First-principles data

At the PET-OMat-S (machine-learned potential) level, tetragonal SrAl4 [I4/mmm, No. 139] (remark: without LO-TO splitting) shows a highest optical phonon frequency at Γ of 354 cm-1.
At the PBE level, hexagonal TaCuS2 [P63mc, No. 186] (-3% (0001) biaxial strain) shows a near-Fermi-level density of states (DOS, window half-width ≈ 0.2 eV) of 0.032 states/eV per atom, an E_strain of 19.24 meV per atom and a mean biaxial stress (tension positive) of -6.299 GPa.
According to PBE, rhombohedral antimony (remark: without LO-TO splitting) has a highest optical phonon frequency at Γ of 146 cm-1. In the lab, it shows a highest zone-centre phonon of 149.2 cm⁻¹ (rhombohedral beta-phase (grey arsenic type), Raman spectroscopy).
According to LDA, cubic gallium nitride (-2.4% (001) biaxial strain) has a cell volume per atom of 10.9 Å3/atom. In the lab, unstrained GaN (P63mc) shows a volume of 11.52 Å³/atom (diffraction).